Calculated properties

compound & symmetry & case & method & remark & result & measured \\
\hline
Mo$_3$S$_4$Se$_2$ & - & neutral $\mathrm{V_{S}}$ center (site 2 of 4) in a sheet, 27-atom host supercell, chemical potentials taken from the elemental phases & DFT-LDA & doubtful: it includes the strain energy of another functional's geometry & E$_{form}$ 3.26 eV & - \\
Ge3Sn & P21/m & (010) surface, 8.2 Å film, hydrogen-capped & vdW-DF2 & - & IP 4.98 eV & - \\
CoRh & No. 187 & - & DFT (PBE) & - & volume 12.9 Å³ per atom & - \\
Sc$_2$Ge$_2$Te$_5$ & No. 164 & neutral $\mathrm{V_{Sc}}$ center, 36-atom host supercell, chemical potentials taken from the elemental phases & DFT-LDA & doubtful: it includes the strain energy of another functional's geometry & E$_{form}$ 4.46 eV & - \\
1T-tin diselenide & - & - & PBE+D3(BJ) & - & calculated VBM–CBM gap 0.34 eV & band gap 1.02 eV \\
(10-10)-oriented α-quartz silica surface & No. 152 & film 10.0 angstroms in thickness & HSE06+D3(BJ) & - & calculated E$_g$^dir 5.623 eV & bulk SiO2 (P42/mnm): optical gap 8.75 eV (single crystal, 290 K, optical absorption threshold) \\
cerium arsenide & No. 225 & neutral $\mathrm{V_{Ce}}$ center, calculated in a cell of 32 atoms & DFT (PBEsol) & - & mean outward NN displacement Δr around the defect 0.042 Å; largest displacement of a host atom 0.042 Å & - \\
Li$_8$BC$_7$ & No. 12 & dopants far apart & r²SCAN+D3(BJ) & doubtful: it includes the strain energy of another functional's geometry & pair interaction energy E$_{int}$ (negative values indicate attraction) -0.009 eV & - \\
GeBi$_2$Te$_4$ & - & neutral $\mathrm{Bi_{Ge}}$ center in a sheet, supercell of 28 atoms at an in-plane biaxial strain of +3% & DFT (PBE) & - & thickness between the outermost atoms 11.10 Å; mean outward NN displacement Δr around the defect 0.195 Å; largest displacement of a host atom 0.195 Å & - \\
w-BN & P63mc & (10-10) surface, 4.4 Å film & HSE06@PBE & - & IP 6.54 eV & - \\
Zn$_2$MgTe$_3$ & No. 156 & neutral $\mathrm{V_{Zn}}$ center (site 1 of 2), 24-atom host supercell, chemical potentials taken from the elemental phases & PBE+D4 & doubtful: it includes the strain energy of another functional's geometry & E$_{form}$ 2.27 eV & - \\
Al$_2$Ni$_3$Be & - & (010)-oriented slab, ≈12-Å-thick layer, film plane {110} in the underlying cubic frame, outermost Al exchanged for Si & DFT (PBE) & - & N(E) within ~0.2 eV of E$_F$ 0.480 states/eV per atom & - \\
AlInO$_3$ & No. 161 & - & RPBE & doubtful: it includes the strain energy of another functional's geometry & formation enthalpy -2.04 eV/atom & - \\
Cd2AsBr(11-20) & P3m1 & 9.0 Å thick film & hybrid DFT (HSE06) & - & calculated VBM–CBM gap 1.52 eV & - \\
bixbyite indium oxide & No. 206 & - & DFT (PBE) & - & calculated widest band gap in the vicinity of the Fermi level 1.074 eV; calculated E$_{LUMO}$ − E$_{HOMO}$ 1.074 eV & band gap 2.8 eV (indirect) \\
ZnCdTe$_2$ & No. 160 & neutral $\mathrm{V_{Te}}$ center (next to 3 Cd and 1 Zn), calculated in a cell of 28 atoms & DFT (PBE) & - & calculated widest band gap in the vicinity of the Fermi level 1.172 eV; calculated E$_{LUMO}$ − E$_{HOMO}$ 1.172 eV & - \\
Ti$_2$HfSiO$_8$ & No. 6 & - & MACE-MPA-0 (machine-learned potential) & - & highest phonon frequency at q = 0 for the cell used in the calculation 832.8 cm⁻¹ & - \\
orthorhombic perovskite barium titanate & - & - & DFT (PBEsol) & - & a 3.954 Å; cell length b 5.655 Å; c 5.672 Å & a = 3.99, b = 5.669, c = 5.682 Å (diffraction, on the paper's own axes) \\
ZrSSe & No. 156 & free-standing 2D crystal, number of layers: 2 & HSE06@PBE & - & calculated E$_g$^dir 2.324 eV & - \\
(001)-oriented rock-salt magnesium telluride surface & - & film 14.9 angstroms in thickness & HSEsol & - & IP 5.45 eV & - \\
NiPdSeTe & No. 156 & - & PET-OMat-S (machine-learned potential) & - & Hill-averaged shear modulus G$_H$ 16.25 GPa; Hill-averaged Young's modulus 46.28 GPa; elastic constant C$_{11}$ 127.5 GPa; elastic constant C$_{12}$ 88.68 GPa; elastic constant C$_{13}$ 85.78 GPa; elastic constant C$_{33}$ 132.6 GPa & - \\
AuW & No. 221 & - & DFT (PBEsol) & doubtful & density 19.27 g cm⁻³ & - \\
TiHfSi$_4$ & No. 22 & $\mathrm{Zr_{Hf}}$ center, 1 out of 6 & DFT (PBEsol) & doubtful: it includes the strain energy of another functional's geometry & ΔE$_{sub}$ -0.10 eV & - \\
AlGa$_2$As$_3$ & No. 8 & $\mathrm{Ge_{As}}$ center (next to 1 Al and 3 Ga), (001)-oriented, in-plane biaxial strain of -1%, 1 of 15 sites doped & DFT (PBEsol) & - & ΔE$_{sub}$ 1.28 eV & - \\
(010)-oriented Ge$_2$STe surface & No. 8 & film 6.0 angstroms in thickness & DFT (PBEsol) & doubtful: the cells may differ in a second way, such as a distortion that only some of them made, so their differences needn't come from the stated change & calculated E$_g$^dir 0.703 eV & - \\
hexagonal-diamond Ge & P63/mmc & (10-10) surface, 10.4 Å film, hydrogen-capped & DFT (PBEsol) & - & calculated E$_g$^dir 0.652 eV & - \\
(11-20)-oriented PtK$_2$C$_2$ surface & No. 164 & film 7.6 angstroms in thickness & DFT (r2SCAN) & - & IP 2.61 eV & - \\
Al$_3$Ga$_4$BN$_4$As$_4$ & No. 156 & $\mathrm{Se_{As}}$ center (next to 3 Al and 1 Ga), 1 out of 8 & DFT-LDA & - & N(E) within ~0.4 eV of E$_F$ 0.102 states/eV per atom & - \\
Cd2Zn2SeS3 & Fmm2 & - & DFT (PBEsol) & - & formation enthalpy -0.67 eV/atom & - \\
(100)-oriented Co$_2$MnWP$_2$ surface & No. 31 & film 7.1 angstroms in thickness & DFT (PBEsol) & - & vacuum work function 4.85 eV & - \\
(11-20)-oriented InZnScO$_4$ surface & No. 160 & film 5.2 angstroms in thickness & SevenNet-l3i5+D3(BJ) (machine-learned potential) & - & E$_{surf}$ 1.31 J/m² & - \\
InGa2N3 & Cmc21 & - & DFT (PBEsol) & doubtful & ⟨ε$_∞$⟩ 6.854; long-wavelength refractive index n$_∞$ averaged over polarisation directions 2.618 & InGa2N3 (alloy, P63mc): electronic permittivity 5.48 (film, NIR-UV spectroscopic ellipsometry) \\